We ran PBE on Li2TaNbO6 (space group I4mm) and found that its volume per atom is 12.7 Å³/atom.

We ran SevenNet-l3i5 (machine-learned potential) on Ru2YSi2 (space group I4/mmm, No. 139) and found that its volume per atom is 16.8 Å³/atom.

We ran PBEsol on Al3RuCo2 (space group P-3m1, No. 164) and found that its volume per atom is 11.9 Å³/atom.

When Ca2CuO3 (Immm) is measured, the volume is 12.56 Å³/atom (diffraction). We ran PBEsol on dicalcium cuprate (space group Immm, No. 71) and found that its volume per atom is 12.3 Å³/atom.

In the lab, V2O5 (Pmmn) shows a volume of 12.80 Å³/atom (292 K, diffraction). We ran PET-MAD-S 1.6 (machine-learned potential) on alpha-divanadium pentoxide and found that its volume per atom is 12.9 Å³/atom.

When Ga2In3P2As3 (space group R3m, No. 160) is calculated with PET-OMAD-S (machine-learned potential), the volume per atom is 24.9 Å³/atom.

When Sc2GeSiO7 (space group Cm) is calculated with PBE, the volume per atom is 12.3 Å³/atom.

When Ga2InSc3N6 (space group C2, No. 5) is calculated with PET-OMat-S+D3(BJ) (machine-learned potential), the volume per atom is 11.0 Å³/atom.

We ran PBE on ZnCuF4 (space group I4/mcm) and found that its volume per atom is 11.2 Å³/atom.

We ran revPBE on Zn3CaF8 (space group Pm-3m, No. 221) and found that its volume per atom is 11.9 Å³/atom.

When SiGe (space group Cmc21) is calculated with LDA, the volume per atom is 20.6 Å³/atom.

Measurements on Al (Fm-3m) find a volume of 16.60 Å³/atom (diffraction). We ran PET-OMat-S (machine-learned potential) on hcp Al (space group P63/mmc) and found that its volume per atom is 16.5 Å³/atom.

We ran PBE on Al6PAs2Sb3 (space group Pm, No. 6) and found that its volume per atom is 26.2 Å³/atom.

We ran PBEsol on GeSiO4 (space group Cmmm, No. 65) and found that its volume per atom is 8.6 Å³/atom.

When Sc9B3InSn2 (space group P-3m1) is calculated with r2SCAN, the volume per atom is 20.3 Å³/atom.

We ran GFN1-xTB (tight binding) on bulk Janus 3R-molybdenum sulfoselenide (remark: doubtful: it relaxed to a cell whose proportions differ from the given one's by over 8%) and found that its volume per atom is 18.6 Å³/atom.

Experimentally, In2S3 (R-3c) has a volume of 21.83 Å³/atom (diffraction). When In2S3 (space group R-3c) is calculated with PET-OMat-S (machine-learned potential), the volume per atom is 22.9 Å³/atom.

When AlGa2InO6 (space group Cm, No. 8) is calculated with PBEsol, the volume per atom is 11.0 Å³/atom.

We ran PBEsol on NiPtGeSi (space group Pmn2_1, No. 31) and found that its volume per atom is 14.0 Å³/atom.

When Pb4TeSe3 (space group Pm-3m, No. 221) is calculated with LDA, the volume per atom is 28.3 Å³/atom.

When CdAg2Li (space group Fm-3m, No. 225) is calculated with PET-OMat-S (machine-learned potential), the volume per atom is 18.1 Å³/atom.

When PbTiSrBaO6 (space group Pmm2, No. 25) is calculated with SevenNet-0 (machine-learned potential), the volume per atom is 14.8 Å³/atom.

Experiment gives SrFe2As2 (I4/mmm) a volume of 19.04 Å³/atom (diffraction). We ran PBE on SrFe2As2 (space group I4/mmm) (remark: doubtful) and found that its volume per atom is 18.3 Å³/atom.

When CdSbGaS4 (space group C2, No. 5) is calculated with PBEsol, the volume per atom is 24.6 Å³/atom.

We ran PET-OMAD-S (machine-learned potential) on Ge3Si5 (space group Cm, No. 8) and found that its volume per atom is 20.9 Å³/atom.

We ran r2SCAN on zinc metatitanate (space group Pna2_1, No. 33) and found that its volume per atom is 10.0 Å³/atom.

When Ni (Fm-3m) is measured, the volume is 10.94 Å³/atom (diffraction). When nickel is calculated with PBEsol, the volume per atom is 10.4 Å³/atom.

We ran PBE on MgCdAl2In2S8 (space group Imm2) and found that its volume per atom is 21.5 Å³/atom.

When chalcopyrite MgSiAs2 (space group I-42d) is calculated with PBEsol, the volume per atom is 23.4 Å³/atom.

We ran PBEsol on TiIn3O6 (space group R3) and found that its volume per atom is 12.3 Å³/atom.

We ran r2SCAN on NbHf2TiO8 (space group C2/m, No. 12) and found that its volume per atom is 12.0 Å³/atom.

When SnCdAsP (space group Cc, No. 9) is calculated with PBEsol, the volume per atom is 26.4 Å³/atom.